[DFT (PBEsol)] rhombohedral PbCd5Te6 [R3]: theoretical Eg = 0.40 eV
[hybrid DFT (HSE06)] rhombohedral In3Ga2AsSb4 [R3m], -2.25% uniaxial deformation along [0001]: theoretical Eg = 0.24 eV
[B3PW91] beta-hafnium molybdate, +1% biaxial strain parallel to (001): theoretical Eg = 4.63 eV
[DFT (PBEsol)] orthorhombic RbO2Cl [Cmcm]: theoretical Eg = 2.28 eV
[HSE12s] cubic SnCoGe [F-43m]: theoretical Eg = 0.00 eV
[hybrid DFT (HSE06)] tetragonal TaAuPtNi [I-4m2], cell parameters taken from TaIrPtNi: theoretical Eg = 0.00 eV
[DFT (r2SCAN)] tetragonal ReAlSi [I4mm]: theoretical Eg = 0.45 eV
[DFT (LDA)] orthorhombic ordered Ba0.75Ca0.25Te [Cmmm], -2% biaxial strain parallel to (001): theoretical Eg = 1.09 eV
[vdW-DF3-opt1] orthorhombic Na2CdPbS2Se2 [Fmm2]: theoretical Eg = 0.21 eV
[DD-RSH-CAM] rhombohedral ordered Cd0.75Zn0.25S [R3m]: theoretical Eg = 2.90 eV
[DFT (PBEsol)] hexagonal CaO (calcia) [P6_3/mmc]: theoretical Eg = 3.11 eV; vs observed: CaO (Fm-3m): optical gap 6.9 eV (at an unstated temperature)
[hybrid DFT (HSE06)] tetragonal Ta2AgCu [P4mm]: theoretical Eg = 0.00 eV
[DFT (r2SCAN)] monoclinic Ba2BiTaO6, +3% biaxial strain parallel to (100), zero out-of-plane strain: theoretical Eg = 2.87 eV; vs observed: Ba2BiTaO6 (R-3): band gap 3.2 eV (film, 40 nm, optical absorption)
[DSH] AlN [R3m], +1.6% uniaxial strain along [0001]: theoretical Eg = 6.27 eV; vs observed: unstrained AlN (wurtzite, P63mc): band gap 6.23 eV
[hybrid DFT (HSE06)] rhombohedral Pb2Cd2S3Se [R-3m]: theoretical Eg = 1.18 eV
[optPBE-vdW] infinite-layer SrCuO2: theoretical Eg = 0.00 eV; vs observed: SrCuO2 (phase not stated): optical gap 1.8 eV (charge-transfer gap)